Computed values

PBEsol run on strontium titanium niobium oxide Sr2TiNbO6 (I4/m, tetragonal), -3% equibiaxial strain in (001) finished: volume per atom = 12 A^3/atom
MACE-MPA-0 (machine-learned potential) run on platinum ruthenium titanium silicide Pt2RuTiSi4 (Pm, monoclinic), pressure: 12 GPa finished: volume per atom = 14 A^3/atom
CHGNet 0.3.0 (machine-learned potential) run on hcp strontium finished: volume per atom = 55 A^3/atom [measured: Sr (Fm-3m): volume 56.32 Å³/atom (diffraction)]
PBEsol run on gallium indium aluminum nitride GaInAlN3 (Imm2, orthorhombic) finished: volume per atom = 10 A^3/atom